First-principles data

Q: What does HSE give for the (101̄0) facet of Al₃PdTa₂ (No. 194) (slab thickness = 4.5 Å)?
A: The computed energy band gap is 0.00 eV.

Q: What does DFT-LDA give for the (100) surface of In4AlP4Sb (Imm2) (8.4 Å film)?
A: The computed energy band gap is 0.67 eV.

Task: estimate the HSE result for the (100) surface of Cu3Sn (I4/mmm) (5.7 Å film).
Answer: computed energy band gap 0.00 eV
Experimentally, bulk Cu3Sn (Cmcm) has a band gap of 0 eV (metallic, no gap).

Task: estimate the SG4 result for AuPd₈ (No. 139).
Answer: computed energy band gap 0.00 eV

Q: What does HSE give for the (111) surface of L12 TiIr3 (Pm-3m) (4.4 Å film)?
A: The computed energy band gap is 0.00 eV.

Q: What does r²SCAN give for the (110) surface of MnPd4 (I4/m) (12.9 Å film) (remark: not the ground state)?
A: The computed energy band gap is 0.00 eV.

Task: estimate the vdW-DF3-opt2 result for PtIr (No. 129).
Answer: computed energy band gap 0.00 eV

Task: estimate the DFT-LDA result for the (101̄0) facet of Mg₃N₂ (No. 194) (slab thickness = 12.0 Å).
Answer: computed energy band gap 0.36 eV
When bulk Mg3N2 (anti-bixbyite, Ia-3) is measured, the band gap is 2.8 eV.

Task: estimate the WC result for La3Zn2Sn2 (Immm).
Answer: computed energy band gap 0.00 eV

Q: What does HSE give for NbPtGe (P21/m)?
A: The computed energy band gap is 0.00 eV.
When NbPtGe (Pnma) is measured, the band gap is 0 eV (metallic, no gap).

Q: What does HSE give for ordered Mg₀.₅Cd₁.₅Hf₂Pt₃ (No. 6)?
A: The computed energy band gap is 0.00 eV.

Task: estimate the HSE result for a (10-11) film of Pt2Sn5 (about 8 Å thick, with Ga for the outermost Sn).
Answer: computed energy band gap 0.00 eV

Task: estimate the HSEsol result for Zn₅Ir₆Ge (No. 65).
Answer: computed energy band gap 0.00 eV

Q: What does r2SCAN+rVV10 give for FePt4 (I4/m)?
A: The computed energy band gap is 0.00 eV.

Q: What does r²SCAN give for the (1 0 0) facet of Ga₂Ni₂Sr (No. 129) (slab thickness = 4.2 Å)?
A: The computed energy band gap is 0.00 eV.

Task: estimate the r2SCAN+D3(BJ)-ATM result for Sc₄CSn₂ (No. 139).
Answer: computed energy band gap 0.00 eV